As measured, SiS2 (I-42d) has a volume of 21.34 Å³/atom (diffraction). According to r²SCAN+D4, HP3-SiS2 has a volume of 21.7 Å³ per atom. Experimentally, SiO2 (P3221) has a volume of 12.54 Å³/atom (diffraction). According to LDA, SiO2 (C2) has a volume of 16.5 Å³ per atom. At the LAK level, TiAs (P63/mmc) (under 2.5 GPa) shows a volume of 17.4 Å³ per atom. At the r²SCAN+rVV10 level, Al4As3Sb (Pmm2) (+0.5% biaxial strain in the (001) plane) shows a volume of 24.4 Å³ per atom. In the lab, unstrained SrZrSi2O7 (P21/c) shows a volume of 13.28 Å³/atom (295 K, diffraction). According to PBEsol, SrZrSi2O7 (C2) (+2% biaxial strain in the (001) plane) has a volume of 13.1 Å³ per atom. According to SCAN+rVV10, Mg2BiAsP2 (P1) has a volume of 24.1 Å³ per atom. According to WC, Nb2MoRu (Fm-3m) has a volume of 16.0 Å³ per atom. At the r2SCAN level, BaSc2Zn2 (Cmmm) shows a volume of 27.1 Å³ per atom.